Computed values

1. Zr2N2S (P-3m1), +2% biaxial strain in the (0001) plane, other dimensions held: mBJ conduction-band effective mass 0.48 m_0
2. BaAgBi (P6$_{3}$/mmc): PBEsol C$_{44}$ 23.31 GPa, Hill-averaged Poisson ratio 0.244, longitudinal wave speed c$_{L}$ in a polycrystal 3.026 km s⁻¹, v$_{t}$ (polycrystal) 1.760 km s⁻¹, θ$_{D}$ from the mean sound velocity 183.3 K; vs observed: Debye temperature 173 K (single crystal, calorimetric, low-temperature Cp/T fit with T^3 and T^5 terms)
3. B2 LiMg: PBE+D3(BJ) cell volume per atom 18.7 Å^3/atom
4. ZnCdTe$_{2}$ (P$\bar{4}$m2): HSE06@PBE calculated E$_{gap}$ 1.69 eV